Calculated properties

We ran DFT (LDA) on rhombohedral Ir3RhY2 in R-3m and found that its formation energy is -0.81 eV per atom.
We ran rSCAN on H_O (site 1 of 4) in orthorhombic HfO8TiW2 in Cmm2 (H doping level: 6.25%) and found that its density of states within about 0.4 eV of the Fermi level is 0.330 states/eV per atom.
We ran DFT (LDA) on neutral V_Te (site 2 of 5) in orthorhombic Cd5STe5Zn in Pmm2 (supercell size: 24 atoms, reference: pure elements) (remark: doubtful: it includes the strain energy of another functional's geometry) and found that its formation energy is 3.00 eV.
We ran DFT (LDA) on a film with its surfaces parallel to the (100) planes of Bi3Pd2Sr2 (roughly 11 angstroms thick, using the ordered phase's crystallographic axes) and found that its calculated band gap is 0.00 eV.
We ran DFT-HSE06 on the (100) facet of tetragonal CuGaPt2Sr in I-4m2 (d_slab = 4.2 Å) (remark: doubtful: it includes the strain energy of another functional's geometry) and found that its surface energy is 1.02 J/m².
We ran DFT-PBEsol on the (110) facet of tetragonal Fe2MnNi2Pd in P4/mmm (d_slab = 3.7 Å) and found that its density of states within about 0.2 eV of the Fermi level is 0.962 states/eV per atom and its largest spin moment on one atom is 3.680 μB.
When the (11-20) surface of Sr2ScBiO6 in R-3 (5.8 Å film) is calculated with DFT-r2SCAN, the surface energy is 1.13 J/m².
We ran PET-OMat-S (machine-learned potential) on orthorhombic Al4AsInP4 in Imm2 and found that its volume is 22.3 Å³ per atom.
We ran DFT (LDA) on the (100) facet of tetragonal Au2RhY in I-4m2 (d_slab = 12.5 Å) (remark: doubtful: it includes the strain energy of another functional's geometry) and found that its surface energy is 1.67 J/m².
We ran DFT-HSE06 on the (11-20) facet of trigonal Hg2Se3Zn in P3m1 (d_slab = 10.5 Å) and found that its calculated band gap is 1.43 eV.
We ran WC on the (001) facet of powellite (calcium molybdate) (d_slab = 11.3 Å) and found that its calculated band gap is 3.32 eV. Measurements on bulk CaMoO4 (tetragonal scheelite, I41/a) find a band gap of 4.5 eV (single crystal, optical absorption).
When Cu3Au-type Ir3V is calculated with optB86b-vdW, the density of states within about 0.4 eV of the Fermi level is 0.706 states/eV per atom.